Calculated properties

Formula  Space group  Case  Functional  Remark  Result  observed
MgVB3O7  #67  -  PBE+U  -  lattice constant a 7.867 angstrom; lattice parameter b 11.86 angstrom; c-axis length 4.550 angstrom  -
GeWO5  #38  -  PBE  -  ΔH_f -1.70 eV atom⁻¹  -
BaSrRu2O6  Amm2  -2.4% biaxial strain in the (001) plane  PBEsol  -  maximum distance from Sr to its first-shell neighbors 2.553 angstrom; strain perpendicular to the (001) plane 2.513 %  -
Ge5Si  #44  -1% uniaxial deformation along [100]  PBEsol  -  mean atomic volume 22.3 Å³/atom  -
PbMgSe2  #166  under an applied pressure of 1 GPa  optB88-vdW  -  mean atomic volume 25.3 Å³/atom  -
Nb3WC2  Cm  -1% uniaxial strain along [001]  r2SCAN  -  maximum distance from C to its first-shell neighbors 2.205 angstrom; average strain perpendicular to the loading direction 0.257 %  -
Ca2AlTaO6  #123  -  PBE  without LO-TO splitting  ω_max(Γ) 787 cm^-1  -
FeMoPBi  #156  sheared by +1.12% between the [0001] and [1-100] axes  SCAN  doubtful: it includes the strain energy of another functional's geometry  E_strain 0.737 meV per atom  -
Ba2AlTaO6  #123  sheared by +3.6% between the [100] and [001] axes  r2SCAN  -  average distance from each atom to its closest neighbor 2.126 angstrom; shortest Al–neighbor distance in the first coordination shell 2.003 angstrom; maximum distance from Al to its first-shell neighbors 2.032 angstrom  -
Zn6SeTe5  #156  -  HSE06@PBE  -  calculated direct band gap 1.548 eV  -
body-centered cubic Li  -  -  PBEsol  -  elastic tensor component C44 11.04 GPa; Poisson's ratio (Voigt–Reuss–Hill average) 0.357  C44 8.8 GPa (bcc, 298 K), Poisson's ratio 0.36 (bcc, 298 K)
CdI2-type MgI2  -  +1.6% equibiaxial strain in (0001)  PET-OMAD-S+D3(BJ) (machine-learned potential)  -  mean atomic volume 31.6 Å³/atom  unstrained MgI2 (P-3m1): volume 34.18 Å³/atom (150 K, diffraction)
rock-salt SnSe  Fm-3m  -  PET-MAD-S 1.6 (machine-learned potential)  -  mean atomic volume 27.4 Å³/atom  volume 27.27 Å³/atom (diffraction)
ZrTi2VC4  #47  -  PBE  -  D(E) averaged from about 0.2 eV below to about 0.2 eV above E_F 0.322 states/eV per atom  -
Ni2GeSi  Pm  -  PET-OMat-S (machine-learned potential)  -  incompressibility 148 GPa  -
Na2InBC2  P-6m2  -  PET-MAD-S 1.6 (machine-learned potential)  -  elastic tensor component C11 35.84 GPa; elastic tensor component C12 308.7 GPa; elastic tensor component C13 11.13 GPa; elastic tensor component C33 89.86 GPa; elastic tensor component C44 26.03 GPa  -